DFT results

According to r²SCAN+rVV10, Br4Sb2Zn5 in I-4, no. 82 has a volume per atom of 27.9 Å3/atom.
According to r2SCAN meta-GGA, Dy4S6Ti in C2/m, no. 12 (remark: 4f levels left out) has a calculated bandgap of 0.00 eV.
At the r²SCAN+rVV10 level, F6SnTl2 in P-3m1, no. 164 shows a calculated bandgap of 4.62 eV.
At the r2SCAN meta-GGA level, BeLiSb in P63mc, no. 186 shows a volume per atom of 16.9 Å3/atom. In experiments on BeLiSb (P63mc), the volume is 16.78 Å³/atom (diffraction).
According to r²SCAN with independent particles and HSE06's gap, where absorption reaches 1 per μm, Ca2TaN3 in C2/m (gap: HSE06, wavelength: 589, thickness: 500) (remark: by direct transitions alone, 0.64 eV above the indirect gap) has a photon energy at which the absorption coefficient reaches 1 μm⁻¹ of 2.42 eV.
According to r²SCAN+rVV10, Cl2HTl in I4/mcm, no. 140 has a volume per atom of 23.7 Å3/atom.
At the PBEsol, Reuss's bound at 300 K level, Mg2Ir3Ge in P63/mmc shows a B_R (300 K, PBEsol) of 177 GPa.
According to r2SCAN meta-GGA, CuLuO2 in R-3m, no. 166 has a calculated bandgap of 2.75 eV.
At the G0W0 with spin-orbit coupling level, GaITe in P21/c, no. 14 shows a calculated bandgap of 2.39 eV.
At the DFT (PBEsol) level, CuLi2Pd in Fm-3m, no. 225 shows a formation energy from the elements of -0.18 eV atom⁻¹.
According to r²SCAN+rVV10, from the Fermi surface, Na4AuBi5 in P4/mmm has a direction-averaged plasma frequency of 6.42 eV.
According to r2SCAN meta-GGA, CoBeB3 in Pmn21 has a ρ of 4.40 g/cc, an energy above the convex hull of competing phases of 171 meV atom⁻¹, a cohesive energy of 5.41 eV atom⁻¹ and a DOS at E_F of 0.36 per eV per atom.
At the r²SCAN+rVV10, from the optical spectrum level, SbSi9 in I-4m2, no. 119 shows a free-carrier plasma energy of 2.89 eV.
According to HSE06 hybrid DFT, CsCuMoO4 in F-43m, no. 216 has a magnetic moment of 0.00 μ_B/atom.
According to linear response in r²SCAN, HLiPd in P4/mmm, no. 123 has an EPC constant λ of 0.39.
At the r²SCAN+rVV10 level, 1T-CCl2Sc2 shows a volume per atom of 18.0 Å3/atom.
According to HSE06+D3, lithium cyanate (LiOCN) in R3m, no. 160 has a magnetic moment of 0.00 μ_B/atom.
According to HSE06 hybrid DFT, boron thiophosphate (BPS4) in I222, no. 23 has a calculated bandgap of 3.09 eV. When BPS4 (alloy, Ibam) is measured, the band gap is 3.3 eV (UV-vis-NIR spectroscopy).
At the HSE06 hybrid DFT level, CsHNb2O5 in P41, no. 76 shows a calculated bandgap of 3.92 eV.
According to r²SCAN+rVV10, BrHMnO in P63mc, no. 186 has a calculated minimum direct energy gap of 2.84 eV.
At the G₀W₀@r²SCAN level, As4Cd3Li2Si in I-42m, no. 121 (start: r²SCAN) shows a G0W0-corrected r2SCAN minimum direct band gap of 1.12 eV and a ΔE_g (direct minus fundamental, G0W0 from r²SCAN) of 0.00 eV.
At the r2SCAN meta-GGA level, Zr5Rh3 in P63/mcm shows a formation energy from the elements of -0.64 eV atom⁻¹.
At the r2SCAN meta-GGA level, Ag3MgY4 in Im-3m, no. 229 shows a magnetic moment of 0.00 μ_B/atom.
According to r2SCAN meta-GGA, half-Heusler BiLuPd has a Q_LSP (−ε′/ε″) at 633 nm of 0.00, a spectral reflectance at 633 nm of 44 %, a visible light transmission (VLT) at 10 nm film thickness of 25 %, a reflectance difference between polarizations at 633 nm of 0 points, a mean interband contribution to Im ε between 800 and 2500 nm of 9.9 and a volume-normalized absorption cross-section of a small spherical particle in water, averaged over λ = 700–1350 nm of 2.6 μm² per μm³.
According to r²SCAN+rVV10, BaSb3 in C2/m, no. 12 has a formation energy from the elements of -0.69 eV atom⁻¹.
At the a fit to the RPA's screening (on r²SCAN's bands) level, Ba3BiN in R3m, no. 160 shows a screening wavenumber of 1.16 Å⁻¹.
At the r²SCAN, of the electrons alone, at long wavelengths level, K2Se2Te in Immm, no. 71 shows an optical anisotropy Δn of 1.567 and an index of refraction of 2.713.
According to r²SCAN+rVV10, cotunnite-type CaCl2 in Pnma has a minimum optical vibrational frequency of 44 cm-1 and a maximum vibrational wavenumber of 306 cm-1.
At the r2SCAN meta-GGA level, LaThBe4Si4 in P4/mmm shows a calculated bandgap of 0.00 eV.
At the r2SCAN meta-GGA level, ThMn3Al2 in Cmmm shows a degree of spin polarization of the current of -11 %, a minimum plasma frequency over all directions of 3.29 eV, a free-carrier plasma frequency along the direction where it is highest of 3.88 eV, a product of bulk resistivity and electron mean free path of 14.3 10⁻¹⁶ Ω m², a ρ × λ (best axis) of 13.2 10⁻¹⁶ Ω m² and a ρλ figure of merit along the least favorable axis of 16.1 10⁻¹⁶ Ω m².
According to HSE06 hybrid DFT, copper(I) vanadate (Cu3VO4) in I-42m, no. 121 has a calculated bandgap of 1.81 eV. Experiment gives it an optical gap of 1.17 eV (roughly, at an unstated temperature, by diffuse reflectance, on a powder).
At the optB86b-vdW level, Ba2BrF2 in P4/nmm, no. 129 shows a magnetic moment of 0.00 μ_B/atom.